DFT results

Calculations on rhombohedral AlTa8 in R-3 with r²SCAN yield an enthalpy of formation of -0.03 eV atom⁻¹. Calculations on HfTi3N4 in Pm-3m with r²SCAN yield an enthalpy of formation of -1.91 eV atom⁻¹. As measured, AlN (wurtzite, P63mc) has a formation enthalpy of -318.4 kJ/mol (300 K). Calculations on 2H-AlN (without spin polarization) with r2SCAN+rVV10 yield an enthalpy of formation of -1.68 eV atom⁻¹. With r²SCAN, we obtain for monoclinic Ge3Pt5Y2 in C2/c (without spin polarization) an enthalpy of formation of -0.95 eV atom⁻¹. With r2SCAN+U, we obtain for tetragonal Ba24O40TiV7 in I-4m2 an enthalpy of formation of -2.97 eV atom⁻¹. Calculations on orthorhombic ScSnTi2 in Cmcm with r2SCAN+rVV10 yield an enthalpy of formation of -0.38 eV atom⁻¹. With r2SCAN+rVV10, we obtain for triclinic Ag3KTe2 in P-1 (without spin polarization) an enthalpy of formation of -0.44 eV atom⁻¹. Calculations on tetragonal GaZnZr6 in P4/mmm with r²SCAN yield an enthalpy of formation of -0.24 eV atom⁻¹. With rev-vdW-DF2, we obtain for monoclinic Se3Sn in P2_1/m an enthalpy of formation of -0.17 eV atom⁻¹. Calculations on rhombohedral ordered Mg0.8Zn0.2Se in R3m with r2SCAN+rVV10 yield an enthalpy of formation of -1.32 eV atom⁻¹. Calculations on one-dimensional long-period superstructure Cu3Pd in P4/mmm with r²SCAN yield an enthalpy of formation of -0.10 eV atom⁻¹. In the lab, ScCo2 (Fd-3m) shows a formation enthalpy of -97.49 kJ/mol (powder, direct synthesis calorimetry). With r²SCAN, we obtain for ScCo2 in Fd-3m an enthalpy of formation of -0.28 eV atom⁻¹. Calculations on trigonal H2NTi8 in P-3m1 with r²SCAN yield an enthalpy of formation of -0.50 eV atom⁻¹. Calculations on orthorhombic InNd2Te in Cmcm with r2SCAN+rVV10 yield an enthalpy of formation of -1.20 eV atom⁻¹. Experimentally, Te2Ti (P-3m1) has a formation enthalpy of -50.9 kcal/mol. With r2SCAN+rVV10, we obtain for 1T-Te2Ti in P-3m1 an enthalpy of formation of -0.83 eV atom⁻¹. With r2SCAN+rVV10, we obtain for monoclinic Ag8Cd4HfSe8Si3Te8 in C2 an enthalpy of formation of -0.34 eV atom⁻¹. Calculations on LiLaSb in P-6m2 with r2SCAN+rVV10 yield an enthalpy of formation of -1.09 eV atom⁻¹. With r2SCAN+U+rVV10, we obtain for orthorhombic MgO6W2 in Pmn2_1 an enthalpy of formation of -2.28 eV atom⁻¹. Calculations on Zr3NbC2N2 in R-3m with r²SCAN yield an enthalpy of formation of -1.28 eV atom⁻¹. Calculations on Ca2NF in R-3m with HSE yield an enthalpy of formation of -2.07 eV atom⁻¹. Calculations on cubic AgBC4N4 in P-43m with r²SCAN yield an enthalpy of formation of 0.30 eV atom⁻¹. With r²SCAN, we obtain for BaCuSn3 in I4mm an enthalpy of formation of -0.42 eV atom⁻¹. With HSE, we obtain for orthorhombic Ba2O7Sb2 in Imma an enthalpy of formation of -2.06 eV atom⁻¹. Calculations on tetragonal InSn3Te4 in P4/mmm with r2SCAN+rVV10 yield an enthalpy of formation of -0.30 eV atom⁻¹.